DFT results

In experiments on unstrained ZnCu2GeSe4 (I-42m), the volume is 21.73 Å³/atom (diffraction).
Task: estimate the DFT-HSE06 result for stannite ZnCu2GeSe4 in #121 (+1% biaxial strain in the (100) plane).
Answer: mean atomic volume 22.3 Å³ per atom

When unstrained YC2 (I4/mmm) is measured, the band gap is 0 eV (a metal, no gap).
Q: What does DFT-HSE06 give for tetragonal YC2 in I4/mmm (+2% uniaxial strain along [110], other dimensions held)?
A: The calculated bandgap is 0.00 eV.

Q: What does DFT-PBEsol give for Cr3Au in Cmmm (remark: not the ground state; doubtful)?
A: The mean atomic volume is 12.8 Å³ per atom.

Task: estimate the DFT-PBEsol result for CaPb2S3 in P-3m1 (remark: without LO-TO splitting).
Answer: highest phonon wavenumber at q = 0 (without LO–TO splitting) 262 cm-1